At the PET-OMat-S+D3(BJ) (machine-learned potential) level, rhombohedral Sc6WO12 (space group R-3) (pressure: 3 GPa) shows a cell volume per atom of 11 Å^3/atom. In experiments on Sc6WO12 (R-3) at ambient pressure, the volume is 11.64 Å³/atom (diffraction). According to GGA-PBEsol, CsMg4PAs2 (space group P4/mmm) has a cell volume per atom of 26 Å^3/atom.